compound, space group, case, theory, calculated energy band gap [eV], observed
ZnPb3S2Se2, #160, in the Pb3CdS2Se2 lattice, revM11, 5.72, -
Sn2La2S3OCl2, #6, -, DFT-HSE06, 1.95, -
Al4NiLaGe2, #166, ε_biax = +2% in the (0001) plane, DFT-r2SCAN, 0.00, -
TaScO4, #65, -, revTPSS, 2.63, -
CdCu2Cl4, #111, in the Cu2ZnCl4 lattice, DFT-r2SCAN, 1.23, -
PbSr3O4, #38, -, DFT (LDA), 1.82, -
AlLa3O, #221, shear strain of +2.25% between the [110] and [001] directions, DFT-HSE06, 0.00, -
InLa2CaO, #123, -, DFT-HSE06, 0.00, -
ilmenite-type MgGeO3, -, "+3% (10-10) biaxial strain, out-of-plane dimension fixed", OFR2, 3.46, "unstrained MgGeO3 (Pbca): optical gap 5.68 eV (polycrystal, 295 K, diffuse reflectance)"
InAlPAs, Pmm2, -1.2% biaxial strain in the (010) plane, DFT (LDA), 0.96, -
ZrGe, #11, -, DFT (LDA), 0.00, "ZrGe (Pnma): band gap 0 eV (metallic, no gap)"
Zn4PbTe5, #44, -, HISS, 1.73, -
GaIrMg, #107, ε_biax = +2% in the (001) plane, LDA (VWN), 0.00, -
Ga4C2SSe, I-4, on the lattice of Al4C2SSe, HSE12s, 2.15, -
AgBC4N4, #215, -, ωB97X, 11.20, -
RhSi, #198, in the CoSi lattice, DFT (LDA), 0.00, -